Ru5Si3 (space group Pbam) was studied in r2SCAN, where its incompressibility equals 268 GPa. LiLaSn$_{2}$ (space group Cmcm, #63) (without spin polarization) was studied in r2SCAN, where its ρ equals 6.28 g/cm³, its E$_{coh}$ equals 3.72 eV/atom and its total density of states (TDOS) at E$_{F}$ equals 0.262 per eV per atom. Within PBE, BaGa$_{2}$SiS$_{6}$ (space group P1, #1) is found to have an atomic volume of 23.9 Å3/atom. Mg$_{2}$TiPt$_{3}$ (space group P4/mmm, #123) was studied in r2SCAN, where its computed energy gap equals 0.00 eV. Within PBE, orthorhombic CsPbCl$_{3}$ (space group Pnma, #62) is found to have a ρ of 4.17 g/cm³, a decomposition energy (negative if stable) of 12 meV per atom and an E$_{coh}$ of 3.16 eV/atom. Experiment gives it a density of 4.24 g/cm³ (orthorhombic, 298 K). Within PBE, Ti$_{4}$Fe$_{3}$ (space group P6/mmm, #191) is found to have an atomic volume of 14.0 Å3/atom. Cs$_{3}$V$_{7}$O$_{16}$ (space group P1, #1) was studied in r2SCAN+U, where its net spin moment equals 0.08 μ_B/atom. Within HSE06, Cs$_{3}$Pb$_{2}$F$_{11}$ (space group I4/mmm, #139) is found to have a computed energy gap of 5.27 eV. SrTh$_{2}$O$_{4}$(O$_{2}$) (space group P6$_{3}$/mmc, #194) was studied in DD-r2SCANH with spin-orbit coupling, where its energy by which the lowest direct gap exceeds the band gap with the DD-r2SCANH functional equals 0.24 eV. Within r2SCAN, ThFe$_{12}$ (space group Cmmm, #65) is found to have a ρ of 8.22 g/cm³, a decomposition energy (negative if stable) of 204 meV per atom, an E$_{coh}$ of 4.56 eV/atom and a total density of states (TDOS) at E$_{F}$ of 0.78 per eV per atom. Within HSE06, In$_{2}$Te$_{3}$ (space group Cc, #9) is found to have an atomic volume of 37.3 Å3/atom. Experiment gives In2Te3 (F-43m) a volume of 35.18 Å³/atom (diffraction). Within r2SCAN, V2Mn4AlAs (space group P4/mmm) is found to have a ρ of 6.23 g/cm³, a decomposition energy (negative if stable) of 105 meV per atom, an E$_{coh}$ of 3.85 eV/atom and a total density of states (TDOS) at E$_{F}$ of 0.43 per eV per atom.